Computed values

We ran HSE06 on cubic Ge1 Mn3 in #225 and found that its total magnetic moment per atom is 3.08 μB per atom. As measured, Ge1 Mn3 (D0_22, I4/mmm) has a saturation moment per atom of 0.23 μB (298 K, composition Mn3.4Ge).

We ran rVV10 on monoclinic ordered In$_{0.5}$Ga$_{0.5}$BiS in #8 ([001], [010] shear strain component = +3.38%) and found that its lowest Γ-point phonon frequency excluding acoustic modes (imaginary reported as negative) is 39.45 1/cm.

We ran LDA on GeSi3O8 in C2/m and found that its volume per atom is 8.1 Å^3/atom.

When orthorhombic Cu5 Rh1 in #65 is calculated with HSE12s, the lowest Γ-point phonon frequency excluding acoustic modes (imaginary reported as negative) is 138.7 1/cm.

When NbPO5 in P4/nmm is calculated with SevenNet-0+D3(BJ) (machine-learned potential), the volume per atom is 12.4 Å^3/atom. Experiment gives NbPO5 (P4/n) a volume of 11.97 Å³/atom (diffraction).

When orthorhombic ordered Mg$_{0.5}$Zn$_{0.5}$S$_{0.75}$Te$_{0.25}$ in #38 (-1.2% uniaxial deformation along [010]) is calculated with PBE0+SOC, the volume per atom is 23.4 Å^3/atom.

When tetragonal Fe2 Na2 O1 Te2 in #139 is calculated with r²SCAN, the total magnetic moment per atom is 1.14 μB per atom.

When cubic Br3 In1 Mg1 in #221 is calculated with rev-vdW-DF2, the volume per atom is 29.4 Å^3/atom. In experiments on Br3 In1 Mg1 (Pnma), the volume is 28.69 Å³/atom (diffraction).